First-principles data

| Formula | Symmetry | System | Method | Result | measured |
|---|---|---|---|---|---|
| Cs2NaTiCl6 | - | (110) film, about 11 Å thick, with F for the outermost Cl | r²SCAN | net magnetic moment 0.10 μB per atom | - |
| SnTi2 | No. 194 | substitutional bismuth on the titanium site (11-fold site), 1 out of 24 | GGA-PBEsol | density of states within about 0.4 eV of the Fermi level 0.951 states/eV per atom | - |
| MnP-type NiSi | Pnma | - | HSE | elastic Debye temperature 434.2 K | Debye temperature 497 K (single crystal, calorimetric, T^3 term of the low-temperature specific heat) |
| LaBaS2F | No. 129 | - | HSEsol | calculated band gap 1.22 eV | - |